With rev-vdW-DF2, we obtain for Pb2SnS3 in Pmmn a formation energy per atom of -0.65 eV/atom.
With SevenNet-l3i5 (machine-learned potential), we obtain for Al₃Cu₂NiScY₂ in Amm2 a formation energy per atom of -0.53 eV/atom.
With HSE06, we obtain for BaMgO₆SrTe in Cm (remark: doubtful) a formation energy per atom of -2.40 eV/atom.
Calculations on Cd₂InKSeTe₃ in Cm with r2SCAN+D3(BJ)-ATM yield a formation energy per atom of -0.67 eV/atom.
With HSE06, we obtain for CaGa₂O₇Sb₂ in R32 a formation energy per atom of -1.87 eV/atom.
Calculations on manganese hexafluorozirconate (MnZrF₆) in R3̄ with PBEsol yield a formation energy per atom of -3.20 eV/atom.
With WC, we obtain for MgO₄Sr in C2 a formation energy per atom of -1.86 eV/atom.
With r2SCAN, we obtain for ScNaTe2 in P-3m1 a formation energy per atom of -1.42 eV/atom.
Calculations on LaSiAl3 in I4mm with r2SCAN+SOC yield a formation energy per atom of -0.40 eV/atom.
With r2SCAN, we obtain for AcLaSSe₃Tl₂ in Pm a formation energy per atom of -1.68 eV/atom.
With GAM, we obtain for Ge₂Ru₃ in P3̄m1 a formation energy per atom of -0.04 eV/atom.
With r2SCAN, we obtain for Bi₄CdGa₄Te in R3m a formation energy per atom of -0.12 eV/atom.
Calculations on CaLa2Ga in P4mm with HSE06 (remark: doubtful: it includes the strain energy of another functional's geometry) yield a formation energy per atom of -0.25 eV/atom.
With OFR2, we obtain for gallium vanadate (GaVO₄) in P2/c a formation energy per atom of -2.20 eV/atom.
Calculations on Ca₅Mg in P6̄m2 with PET-OMAD-S (machine-learned potential) yield a formation energy per atom of 0.03 eV/atom.
Calculations on BaGeNiSn₂ in I4mm with HSE06 yield a formation energy per atom of -0.48 eV/atom.
Calculations on MgOSr₃ in Pm3̄m with OFR2 yield a formation energy per atom of -1.09 eV/atom.
Calculations on Ag₂AuIn in P4mm with r2SCAN yield a formation energy per atom of -0.07 eV/atom.
Calculations on CGe₄ in C2/m with PBEsol yield a formation energy per atom of 0.37 eV/atom.
Calculations on δ-AuSn with LAK (remark: doubtful: it includes the strain energy of another functional's geometry) yield a formation energy per atom of 0.04 eV/atom. As measured, it has a formation enthalpy of -30.5 kJ/mol (at 273 K, by metal solution calorimetry).
With PET-OMat-S (machine-learned potential), we obtain for chalcopyrite In₀.₅Ga₀.₅As a formation energy per atom of -0.28 eV/atom.
Calculations on Ga2BAlN3Sb in Pm with HSE06 yield a formation energy per atom of -0.30 eV/atom.
With r2SCAN+SOC, we obtain for Al₂As₃BiIn₂ in R3m (remark: doubtful: it includes the strain energy of another functional's geometry) a formation energy per atom of -0.33 eV/atom.
With r2SCAN, we obtain for Ba₃La₄O₉ in R3 a formation energy per atom of -3.29 eV/atom.
Calculations on AlGaHf in Pmma with PBEsol yield a formation energy per atom of -0.36 eV/atom.
Calculations on ordered PbS₀.₃₇₅Se₀.₁₂₅Te₀.₅ in R3̄m with HSE06 (remark: doubtful: it includes the strain energy of another functional's geometry) yield a formation energy per atom of -0.50 eV/atom.
Calculations on K₂PtSb₂ in Cmcm with r2SCAN yield a formation energy per atom of -0.58 eV/atom.
With PBEsol, we obtain for Li2SrSiO4 in I-42m a formation energy per atom of -2.76 eV/atom.
With RPA@r2SCAN, we obtain for CaSSeY in R3m a formation energy per atom of -2.23 eV/atom.
With optPBE-vdW, we obtain for ordered CsAu₃Se₁.₅S₀.₅ in Cm a formation energy per atom of -0.51 eV/atom.
With SCAN, we obtain for AuIr₂La₂ in Immm (remark: doubtful: it includes the strain energy of another functional's geometry) a formation energy per atom of -0.81 eV/atom.
With r2SCAN, we obtain for Cu₂MgRh in P4/mmm a formation energy per atom of -0.19 eV/atom.